Computed values

| compound | symmetry | case | method | remark | result | measured |
|---|---|---|---|---|---|---|
| rhombohedral Sc4Pd2NiZn intermetallic | #166 | (11-20) surface plane, 4.6 Å thick layer | DFT-r2SCAN | - | average DOS within approximately ±0.2 eV of the Fermi level 0.932 states/eV per atom | - |
| NiAgF2 | R-3m | (11-20) surface, 7.3 Å film | DFT-HSE06 | doubtful | average DOS within approximately ±0.2 eV of the Fermi level 0.281 states/eV per atom; degree of spin polarisation around EF -87.22 % | - |
| ThCr2Si2-type LaCo2P2 | #139 | - | DFT-PBEsol | - | average DOS within approximately ±0.2 eV of the Fermi level 0.741 states/eV per atom; degree of spin polarisation around EF 36.40 %; maximum local spin moment 0.393 μ_B | ordered moment = 0.4 μB (tetragonal, for Co) |
| ZrAuIn | - | (10-10) film, about 12 Å thick (on the ordered crystal's own axes), with Cu for the outermost Au | DFT-HSE06 | - | average DOS within approximately ±0.2 eV of the Fermi level 0.295 states/eV per atom; degree of spin polarisation around EF -4.87 %; maximum local spin moment 0.598 μ_B | - |
| hexagonal CoIn intermetallic | #191 | (10-11) surface plane, 10.4 Å thick layer | DFT-PBEsol | - | average DOS within approximately ±0.2 eV of the Fermi level 1.150 states/eV per atom; degree of spin polarisation around EF -51.54 %; maximum local spin moment 1.304 μ_B | - |
| orthorhombic MnAu5Cu6 intermetallic | #71 | (001) surface plane, 17.8 Å thick layer | DFT-PBEsol | - | average DOS within approximately ±0.2 eV of the Fermi level 0.378 states/eV per atom; degree of spin polarisation around EF -20.46 %; maximum local spin moment 3.774 μ_B | - |
| tetragonal Ta5Fe intermetallic | #123 | (101) surface plane, 12.1 Å thick layer | r²SCAN+rVV10 | - | average DOS within approximately ±0.2 eV of the Fermi level 0.891 states/eV per atom; degree of spin polarisation around EF -2.56 %; maximum local spin moment 1.789 μ_B | - |
| GdGa2 | P6/mmm | (11-20) surface, 4.2 Å film | HSE12s | - | average DOS within approximately ±0.2 eV of the Fermi level 0.750 states/eV per atom; degree of spin polarisation around EF 6.21 %; maximum local spin moment 7.277 μ_B | - |